{"compound": "BiSbSe3", "space_group": "R3m", "system": "P = 2 GPa", "method": "vdW-DF-cx", "theoretical band gap [eV]": 0.00}
{"compound": "Ag2FBr", "space_group": "P4/nmm", "method": "HSE06@PBE", "theoretical band gap [eV]": 1.77}
{"compound": "AlGa3N4", "space_group": "P3m1", "method": "PBE0", "theoretical band gap [eV]": 4.28, "experimental value": "Al0.25Ga0.75N (alloy, amorphous): optical gap 4.1 eV (film, from transmission cutoff near 300 nm, UV-visible transmission)"}
{"compound": "Mg3ZnSn2O8", "space_group": "R-3m", "method": "PBE", "theoretical band gap [eV]": 1.37}
{"compound": "Ge13Si3", "space_group": "Cm", "system": "-1.5% uniaxial strain along [010]", "method": "HSE06@PBE", "theoretical band gap [eV]": 0.65}
{"compound": "Ta3Nb3Sn2", "space_group": "Pmm2", "system": "-2% strain applied along the [100] axis", "method": "LDA", "theoretical band gap [eV]": 0.00}
{"compound": "Li8SiGeO8", "space_group": "Amm2", "system": "-0.8% strain applied along the [010] axis", "method": "PBEsol", "theoretical band gap [eV]": 4.61}
{"compound": "LaRh2", "space_group": "Fd-3m", "system": "at the lattice parameters of YRh2", "method": "PBEsol", "theoretical band gap [eV]": 0.00, "experimental value": "unstrained LaRh2 (Fd-3m): band gap 0 eV (a metal, no gap)"}
{"compound": "InBP2", "space_group": "P-6m2", "method": "HSE06", "theoretical band gap [eV]": 0.00}
{"compound": "PbCdS2", "space_group": "P-6m2", "method": "rev-vdW-DF2", "theoretical band gap [eV]": 0.00}
{"compound": "Cd4S2SeTe", "space_group": "Pm", "system": "P = 1 GPa", "method": "PBE+D3(BJ)", "theoretical band gap [eV]": 0.29}
{"compound": "α-Sr3P2O8", "space_group": "R-3m", "method": "PBE0@PBE", "theoretical band gap [eV]": 8.23}
{"compound": "CsRbBr2", "space_group": "P-3m1", "method": "r²SCAN", "theoretical band gap [eV]": 4.84}
{"compound": "HfSn3S8", "space_group": "P2/m", "system": "(001) plane strained biaxially by +1%", "method": "HSE06@PBE", "theoretical band gap [eV]": 0.86}
{"compound": "rutile TiO2", "space_group": "P42/mnm", "system": "(001) plane strained biaxially by -2%", "method": "HSEsol", "theoretical band gap [eV]": 3.31, "experimental value": "unstrained TiO2 (P42/mnm): band gap 2.98 eV (powder, diffuse reflectance)"}
{"compound": "HfSiO4", "space_group": "P63mc", "system": "on the lattice of GeSiO4", "method": "HSE06@PBE", "theoretical band gap [eV]": 6.60, "experimental value": "unstrained HfSiO4 (amorphous): band gap 6.0 eV"}